Simulation summary

Formula, Space group, Case, Functional, Result, experiment
beta-Sn3N4, P63/m, +1% uniaxial strain along [0001], DFT (PBEsol), unit cell dimension a 8.807 angstrom; unit-cell edge length c 3.469 angstrom; mass density 5.874 g/cc; ⟨d_NN⟩ 2.032 angstrom; shortest Sn nearest-neighbour distance 2.024 angstrom; maximum first-shell Sn–neighbour separation r_max 2.064 angstrom, "unstrained Sn3N4 (γ, spinel, Fd-3m): density 7.42 g/cm³"
rock-salt strontium monosulfide, -, -, GW (G0W0@PBEsol), calculated energy gap 3.9 eV, band gap 4.1 eV
ordered Sc0.5Al0.5N, I41/amd, -, DFT (PBEsol), mass density 4.201 g/cc; ⟨d_NN⟩ 2.038 angstrom; unit cell dimension a 4.351 angstrom; unit-cell edge length c 8.349 angstrom; min. NN distance for Al 1.992 angstrom, -
ordered Hf0.5Zr0.5S2, -, "atomically thin sheet, +3.6% uniaxial strain along a shortest lattice vector, other dimensions held", DFT-LDA, ionisation energy 6.6 eV, -
Cu3In, Pm-3m, -, DFT (PBEsol), electronic DOS in a window of about ±0.2 eV centered on the Fermi energy 0.285 states/eV per atom; Fermi velocity averaged over the Fermi surface 11.72 10⁵ m/s; Voigt–Reuss–Hill shear modulus 42.43 GPa; Young's modulus (Voigt–Reuss–Hill average) 115.0 GPa; C11 159.0 GPa; C12 118.6 GPa, -
ordered Zr0.5Ti0.5TaSi2, Pmm2, -, DFT (PBEsol), formation enthalpy -0.5 eV per atom, -
As3AlB2N6, Amm2, -, rev-vdW-DF2, atomic volume 12 Å^3/atom, -
Zr3O, R32, +0.75% shear strain between [0001] and [1-100], DFT (PBE), electronic DOS in a window of about ±0.4 eV centered on the Fermi energy 0.653 states/eV per atom; E_strain 0.234 meV atom⁻¹; shear stress τ 0.552 GPa, -